Simulation summary

Calculations on Ni5Pd (space group P2/m) with DFT-PBEsol yield a DOS near E_F (about ±0.2 eV) of 1.660 states/eV per atom, a spin polarization around the Fermi energy of -78.98 % and a max. atomic spin moment m_s of 0.687 μ_B. With DFT-PBEsol, we obtain for Al at the Si position (site 3 of 4) in Si4GeSn3 (space group R3m) (25% Al) a DOS near E_F (about ±0.4 eV) of 0.201 states/eV per atom. Calculations on Si substituting for C in rock-salt NbC (space group Fm-3m) (6.25% Si) with DFT-PBEsol yield a DOS near E_F (about ±0.4 eV) of 0.364 states/eV per atom. Calculations on Si substituting for Ge in Cu2Sb-type MnAlGe (space group P4/nmm) (25% Si) with revTPSS yield a DOS near E_F (about ±0.4 eV) of 0.429 states/eV per atom, a spin polarization around the Fermi energy of -15.63 %, a total magnetic moment per cell of 7.866 μ_B and a max. atomic spin moment m_s of 1.968 μ_B. Calculations on a rhombohedral lanthanum oxyfluoride(0001) slab (13.4 Å film) with DFT-PBEsol yield a valence band maximum below the vacuum level of 5.64 eV. With DFT-PBEsol, we obtain for Se at the Cl position (site 3 of 3) in Cu4Cl3Br (space group P3m1) (1 in 12) a cell parameter a of 3.775 Å, a c-axis length of 12.59 Å, an average bond length at the dopant site (4 nearest neighbors) of 2.280 Å and a relative change in volume per atom of 0.826 %. With HSEsol, we obtain for an indium nitride(11-20) slab (9.0 Å film) a theoretical energy gap of 1.09 eV. Experimentally, bulk InN (P63mc) has a band gap of 0.7 eV (approximate). Calculations on Cd substituting for In in InGaAsSb (space group Pmm2) (under -1.5% of biaxial strain in the (001) plane ({001} on the underlying tetragonal axes), 12.5% Cd) with DFT-PBEsol yield a cell parameter a of 4.226 Å, a unit cell dimension b of 4.260 Å, a c-axis length of 6.256 Å, an average bond length at the dopant site (4 nearest neighbors) of 2.683 Å and a relative change in volume per atom of 0.622 %. With AM05, we obtain for GaAl5As4Sb2 (space group P1) an effective mass of electrons of 0.10 mₑ. Calculations on spinel zinc indate with DFT-PBEsol yield an atomic volume of 12.7 Å^3/atom. With DFT-PBE, we obtain for a PtNi(11-20) slab (space group P-6m2) (5.4 Å film) a DOS near E_F (about ±0.2 eV) of 1.760 states/eV per atom, a spin polarization around the Fermi energy of -65.58 % and a max. atomic spin moment m_s of 0.900 μ_B. With DFT-PBEsol, we obtain for the (100) surface of PtPdGeSi (space group Pmn21) (7.1 Å film) a DOS near E_F (about ±0.2 eV) of 0.390 states/eV per atom. With DFT-PBE, we obtain for Hg3Cu7HfCa (space group Pm) (remark: doubtful: it includes the strain energy of another functional's geometry) a formation energy per atom of 0.01 eV/atom. With r²SCAN+rVV10, we obtain for the (010) surface of TiTaNbMo3 (space group Cmm2) (9.1 Å film) a work function Φ of 4.77 eV. Calculations on a ruthenium dioxide(110) slab (space group Pa-3) (6.8 Å film) with DFT-PBEsol yield a work function Φ of 4.90 eV. In experiments on RuO2 (P42/mnm), the work function is 4.95 eV (uniformly oxidised above 600 C). With DFT-PBE, we obtain for a La2Sb(100) slab (space group I4/mmm) (9.3 Å film) a mean distance to the closest neighbouring atom of 3.275 Å, a slab thickness between the outermost nuclei of 7.557 Å and a minimum distance between any two atoms of 3.214 Å. With HSE06@PBE, we obtain for AlGa2InS6 (space group Cm) a theoretical energy gap of 1.92 eV. With PBE+D3(BJ), we obtain for a sheet of 1T-SnSe2 (space group P-3m1) (2 layers) a theoretical energy gap of 0.65 eV. Measurements on bulk SnSe2 (P-3m1) find a band gap of 1.0 eV. Calculations on a gallium(III) selenide(0001) slab (space group R-3c) (8.8 Å film) with DFT-PBEsol yield a valence band maximum below the vacuum level of 5.93 eV. With DFT-PBE, we obtain for an ottemannite tin sesquisulfide(010) slab (5.7 Å film) a valence band maximum below the vacuum level of 5.67 eV. Experimentally, Sn2S3 (Pnma) has an ionisation energy of 4.66 eV (single crystal, XPS valence band edge and secondary electron cutoff). Calculations on a slab cut parallel to the (0001) plane of silica (about 7 Å thick, with S for the outermost O) with DFT-PBE yield a mean distance to the closest neighbouring atom of 1.687 Å, a thickness excluding van der Waals radii of 8.172 Å and a first-neighbor distance from a substitutional site to the film's host atoms of 1.944 Å. Calculations on L11 CoPt (space group R-3m) with WC yield a DOS near E_F (about ±0.4 eV) of 1.121 states/eV per atom, a spin polarization around the Fermi energy of -60.27 % and a max. atomic spin moment m_s of 1.890 μ_B. Measurements on CoPt (P4/mmm) find an ordered moment of 1.7 μB (for Co, on a powder). With PBEsol+D3, we obtain for the neutral Zn vacancy in ZnNa2S2 (space group Ibam) (30-atom cell) (remark: doubtful: the moment doesn't fit the electron count, so bands are partly filled on this k-mesh) a total magnetic moment per cell of 1.527 μ_B and a max. atomic spin moment m_s of 0.148 μ_B. With DFT-PBE, we obtain for a SiSn(11-20) slab (space group P3m1) (4.3 Å film, hydrogen-capped) a distance between the slab's top and bottom atomic planes, not counting H of 2.467 Å and a d_min (non-H atoms only) of 2.369 Å. With DFT-PBEsol, we obtain for ZrHfSr2O6 (space group P4/mbm) a maximum phonon frequency at Γ (simulation cell) of 814.6 cm⁻¹. Calculations on a sheet of Sn2Pt2Se5S3 with GLLB-SC yield a hole effective mass (harmonic mean over directions) of 0.412 mₑ. Calculations on a W2Nb(100) slab (space group Fmmm) (6.4 Å film) with vdW-DF-cx yield a DOS near E_F (about ±0.2 eV) of 1.223 states/eV per atom. With DFT-PBE, we obtain for a rock-salt lanthanum monotelluride(001) slab (space group Fm-3m) (9.7 Å film) a surface energy σ of 0.36 J m-2. Calculations on Mg at the Bi position in GeBiSbSe4 (space group R3m) (1 in 4) with rev-vdW-DF2 yield a theoretical largest gap near E_F of 0.221 eV and a theoretical energy of the lowest unoccupied state relative to the highest occupied state of 0.000 eV. With DFT-r2SCAN, we obtain for Pb2Si4C3Ge3 (space group Cm) a density ρ of 5.763 g/cm3, a mean distance to the closest neighbouring atom of 2.046 Å, a cell parameter a of 23.24 Å, a unit cell dimension b of 3.202 Å, a c-axis length of 6.059 Å and an interaxial angle β in the conventional cell of 93.82 degrees. Calculations on ScGa2N3 (space group P6_3mc) with DFT-HSE06 yield a theoretical largest gap near E_F of 3.237 eV and a theoretical energy of the lowest unoccupied state relative to the highest occupied state of 3.237 eV. Calculations on an InZr2C MAX phase(10-10) slab (5.8 Å film) with DFT-PBEsol yield a work function Φ of 4.12 eV.